Computed values

Measurements on BN (hexagonal (α-BN), P63/mmc) find a band gap of 6.0 eV (approximate). At the GW (G0W0@PBE) level, wurtzite BN shows a calculated bandgap of 6.8 eV.
At the mBJ level, Sc2GeSiO7 (Cm, no. 8) shows an effective mass of electrons of 3.02 m0.
As measured, GaP0.5As0.5 (alloy, F-43m) has a smallest direct gap of 2.04 eV (polycrystal, 1e+17 carriers per cm³, 300 K, electroreflectance). According to HSE06@PBE, Ga2PAs (Pmn21) (+2.4% uniaxial strain along [010]) has a calculated lowest direct bandgap of 1.791 eV.
At the DFT (PBEsol) level, Ga2InAlP4 (P3m1) (P3m1 order with 30% unlike pairs) shows a mean atomic volume of 21 Å^3/atom.
Experiment gives PbS0.5Se0.5 (alloy, Fm-3m) a band gap of 0.33 eV (300 K). According to HSE06 hybrid DFT, Pb2SSe (R-3m) has a calculated bandgap of 0.9 eV.
At the GFN1-xTB (tight binding) level, ordered Hf0.25Ti0.75O2 (Cm, no. 8) (+1.2% shear deformation between [001] and [010]) shows an E(ε) − E(0) of 0.083 meV atom⁻¹ and a σ_shear of 0.488 GPa.
At the DFT (PBEsol) level, MnHfBa2O6 (P4/mmm, no. 123) (remark: not the ground state; doubtful: it includes the strain energy of another functional's geometry) shows a formation energy of -3.0 eV atom⁻¹.
In the lab, HgSe (F-43m) shows a volume of 28.07 Å³/atom (diffraction). According to DFT (PBE), HgSe (P3221) (remark: doubtful) has a mean atomic volume of 30 Å^3/atom.
At the EAM (force field) level, Pd3Co2Fe5 (P4/mmm, no. 123) shows an arithmetic mean of the Voigt and Reuss shear moduli of 47.77 GPa, a Hill-averaged Young's modulus of 130.8 GPa, an elastic stiffness constant C11 of 233.5 GPa, an elastic stiffness constant C12 of 119.1 GPa, an elastic stiffness constant C13 of 158.8 GPa and an elastic stiffness constant C33 of 171.3 GPa.
According to optB88-vdW, Mo2SSe3 (Pmn21) (-0.8% biaxial strain in the (001) plane) has a hole effective mass (harmonic mean over directions) of 0.931 m0.
According to DFT (PBE), ordered W0.75Mo0.25 (Pm-3m, no. 221) has a mass per unit volume of 16.47 g/cm3, a mean distance to the closest neighbouring atom of 2.847 Å, an a of 4.026 Å and an average distance from the Mo site to its 12 nearest neighbors of 2.847 Å.
At the WC+SOC level, CsCl-type AlRu shows a density of states within about 0.2 eV of the Fermi energy of 0.770 states/eV per atom and an avg. Fermi velocity vF of 5.592 10⁵ m/s.
According to PBE+D3(BJ), ordered In0.75Ga0.25Te0.5Se0.5 (P3m1, no. 156) (+2% equibiaxial strain in (0001)) has an a of 4.212 Å, a unit-cell edge length c of 16.46 Å, a mass per unit volume of 5.431 g/cm3, a mean distance to the closest neighbouring atom of 2.702 Å, a distance from gallium to the closest atom in its first coordination shell of 2.623 Å and a maximum first-shell Ga–neighbour separation r_max of 2.719 Å.
According to PBEsol+D3, Al2GaSb3 (P3m1, no. 156) has a mean atomic volume of 28 Å^3/atom.
At the PET-OMAD-S (machine-learned potential) level, ordered Na0.5Li0.5C (Imm2, no. 44) (+1% equibiaxial strain in (010)) shows a lowest q = 0 optical phonon frequency ν_opt (minus sign if imaginary) of 150.0 cm⁻¹.
At the SevenNet-l3i5 (machine-learned potential) level, NiK2O2 (I4/mmm, no. 139) (-1.2% equibiaxial strain in (001)) shows an E(ε) − E(0) of 1.077 meV atom⁻¹ and a mean in-plane stress σ∥ (positive = tensile) of -0.702 GPa.
At the DFT (PBE) level, La3Ge2N3O4 (Immm, no. 71) shows an effective mass of electrons of 0.27 m0.
According to r2SCAN meta-GGA, AlF3 (Pm-3m) (+2% biaxial strain in the (001) plane, other dimensions held) (remark: doubtful) has a hole effective mass (harmonic mean over directions) of 2.344 m0.
At the DFT (PBEsol) level, Mo2Sr3O7 (I4/mmm, no. 139) (fixed Sr3V2O7 cell) shows a density of states within about 0.4 eV of the Fermi energy of 0.336 states/eV per atom.
According to optB88-vdW, ordered Hf0.5Ti0.5O2 (Pmmn, no. 59) (under an applied pressure of 8 GPa) has a mean atomic volume of 10 Å^3/atom.
According to PBEsol+D3, ordered Ga0.6Al0.4As (R3m, no. 160) has a mean atomic volume of 23 Å^3/atom.
At the DFT (PBEsol) level, In3Au3Ti2 (Amm2, no. 38) (under an applied pressure of 3 GPa) shows an a of 4.693 Å, a b-axis lattice constant of 6.050 Å, a unit-cell edge length c of 10.06 Å, a mass per unit volume of 11.99 g/cm3, a mean distance to the closest neighbouring atom of 2.828 Å and a distance from indium to the closest atom in its first coordination shell of 2.854 Å.
According to PET-OMAD-S (machine-learned potential), ordered Hf0.25Ti0.75Si0.75Ge0.25 (Pm, no. 6) (remark: without LO-TO splitting) has a highest optical phonon frequency at Γ of 438 cm⁻¹.
Experimentally, Mn2P2O7 (C2/m) has a volume of 11.45 Å³/atom (diffraction). At the SevenNet-0 (machine-learned potential) level, thortveitite-type Mn2P2O7 (C2/m, no. 12) shows a mean atomic volume of 12 Å^3/atom.